rhombohedral aluminum carbide, under biaxial strain of +1.5% in the (0001) plane by PET-OMAD-S (machine-learned potential) -> volume per atom 11.8 Å³ per atom; vs observed: unstrained Al4C3 (R-3m): volume 11.42 Å³/atom (diffraction)
ordered Hf0.25Ti0.75Si0.75Ge0.25 (Pm) by r²SCAN -> volume per atom 15.6 Å³ per atom
ordered Sn0.75Si0.25C (P-43m), under biaxial strain of -1.2% in the (001) plane by optB86b-vdW -> volume per atom 14.5 Å³ per atom
ordered K0.5Li0.5NbO3 (C2) by r²SCAN -> volume per atom 13.9 Å³ per atom